DFT results

PBEsol+D3(BJ) predicts that Ag2AuSb (P-6m2, hexagonal) has a volume of 18 A^3/atom.
rev-vdW-DF2 predicts that GeIn2Sb2Te7 (P3m1) has a volume of 31 A^3/atom.
Experiment gives ZnSe0.5Te0.5 (alloy, F-43m) a band gap of 2.3 eV. HSE06@PBE predicts that Zn2SeTe (R3m, rhombohedral) has a theoretical electronic band gap of 1.4 eV.
DFT (PBE) gives Cu3Pt2 (R-3m, rhombohedral) (+2% biaxial strain in the (11-20) plane) a density of states within about 0.2 eV of the Fermi energy of 0.497 states/eV per atom and a strain energy per atom of 9.109 meV atom⁻¹.
DFT-LDA gives Ni4Co3Si4 (P3m1, trigonal) a formation enthalpy of -0.5 eV per atom.
MACE-MPA-0+D3(BJ) (machine-learned potential) gives In8GeSiO16 (P-1, triclinic) a formation enthalpy of -1.8 eV per atom.
DFT (PBE) gives chalcopyrite BeSiN2 (-0.8% uniaxial strain along [001]) a theoretical electronic band gap of 3.5 eV.
DFT (PBE) predicts that GaAlNBi (Pmm2, orthorhombic) has a bulk modulus K of 66 GPa.
DFT (PBE) predicts that Ba2HfO4 (I4/mmm) has a volume of 17 A^3/atom.
SCAN gives a two-dimensional structure of SnBa3O4 (on the lattice of Sr3SnO4) (remark: doubtful) a valence band maximum below the vacuum level of 2.9 eV.
DFT (PBEsol) gives a two-dimensional structure of ZrHfS4 a valence band maximum below the vacuum level of 6.3 eV.
r2SCAN meta-GGA predicts that ScBiAu2O4 (P-3m1, trigonal) has a volume of 16 A^3/atom.
DFT (PBEsol) predicts that Cd5S4Se (R3m) (+1.6% biaxial strain in the (10-10) plane, other dimensions held) (remark: doubtful: the differences between the cells may be largely numerical noise or rounding) has an electron band mass of 0.09 m_e.
DFT (PBEsol) predicts that a two-dimensional structure of TiZrP2Cl2 has a mean in-plane stiffness (2D Young's modulus) of 60.40 N/m.
PET-OMat-S (machine-learned potential) predicts that TiLi5P3 (C2/c, monoclinic) has a volume of 17 A^3/atom.
Experiment gives Ca2SiO4 (P21/c) a volume of 12.36 Å³/atom (diffraction). MACE-MPA-0 (machine-learned potential) gives Ca2SiO4 (P-3m1, trigonal) a volume of 13 A^3/atom.